Simulation summary

Compound & Space group & System & Theory & Theoretical lowest direct bandgap [eV] & lab value \\
\hline
AlGaYN$_{3}$ & Imm2 & at the lattice parameters of ScGaAlN$_{3}$ & GGA-PBE & 1.809 & - \\
ZrHfC$_{2}$O$_{8}$ & I$\bar{4}$m2 & under 3 GPa & GGA-PBE & 4.637 & - \\
CuAu-ordered GaInP2 & P-4m2 & +1.6% biaxial strain in the (001) plane & GGA-PBEsol & 0.840 & unstrained GaInP2 (alloy, F-43m): band gap = 1.9 eV (295 K) \\
CuLiCl$_{2}$ & R$\bar{3}$m & under 12 GPa & GGA-PBE & 2.762 & - \\
YAlN2 & C2/m & - & GGA-PBEsol & 1.993 & - \\
CaMg2Bi2 & P-3m1 & - & DFT-LDA & 0.476 & - \\
AlGaO$_{3}$ & Imma & - & HSE06@PBE & 3.813 & AlGaO3 (alloy, R-3c): band gap = 6.45 eV (film, XPS energy-loss onset) \\
Zn$_{2}$SeTe & P3m1 & - & PBE0 & 1.771 & ZnSe0.5Te0.5 (alloy, F-43m): band gap = 2.3 eV \\
trigonal tellurium & P3$_{1}$21 & - & GGA-PBE & 0.188 & band gap = 0.33 eV (hexagonal) \\
Si$_{8}$CGe$_{7}$ & C2 & biaxially strained by +0.75% in the (001) plane & AM05 & 0.403 & - \\
Sn$_{2}$TiZrSe$_{8}$ & - & two-dimensional crystal & DFT-LDA & 0.480 & - \\
GeSi$_{2}$N$_{4}$ & Pm & ε_[010] = +1%, uniaxial & HSE06+D3(BJ) & 5.470 & - \\
AlInO$_{3}$ & R3c & - & GW (G0W0@PBE) & 3.828 & - \\
Al$_{4}$SbP$_{3}$ & P$\bar{4}$3m & ε_[001] = +2%, uniaxial & GGA-PBE & 0.549 & - \\
TiHf$_{3}$O$_{8}$ & P4/mmm & - & GGA-PBE & 1.438 & - \\
CsAu (cesium auride) & Pm$\bar{3}$m & at the lattice parameters of RbAu & PBE+D3(BJ) & 1.119 & - \\